{"formula": "cubic Na4Cl3Br", "sg": "Pm-3m, #221", "xc": "r²SCAN+D3(BJ)-ATM", "cell volume per atom [Å³/atom]": 22.7}
{"formula": "In5P3Sb2", "sg": "I-4m2", "xc": "r2SCAN", "unit-cell parameter a [Å]": 4.366, "c-axis length [Å]": 30.71, "calculated density [g/cm^3]": 5.166, "average nearest-neighbour interatomic distance [Å]": 2.652}
{"formula": "AuCu3", "sg": "R-3m", "xc": "MACE-MPA-0 (machine-learned potential)", "cell volume per atom [Å³/atom]": 13.6, "experiment": "AuCu3 (Pm-3m): volume 13.08 Å³/atom (diffraction)"}
{"formula": "rhombohedral Ti4Pt", "sg": "R-3m, #166", "xc": "r2SCAN", "ΔEf [eV/atom]": -0.49}